Calculated properties

| formula | symmetry | case | theory | result | experiment |
|---|---|---|---|---|---|
| Sr2SnO4 | Cmce | Re substituting for Sn, 1 in 4 | DD-RSH-CAM | calculated largest energy gap near the Fermi level 4.481 eV; calculated E_gap (HOMO-LUMO) 4.481 eV; total spin moment per cell 3 μB; largest atomic spin magnetic moment 2.651 μB | undoped Sr2SnO4 (Cmce): optical gap = 4.6 eV (roughly, at an unstated temperature, by optical absorption) |
| Cd3HgSe2Te2 | Amm2 | - | DFT (r2SCAN) | calculated largest energy gap near the Fermi level 0.424 eV; calculated E_gap (HOMO-LUMO) 0.424 eV | - |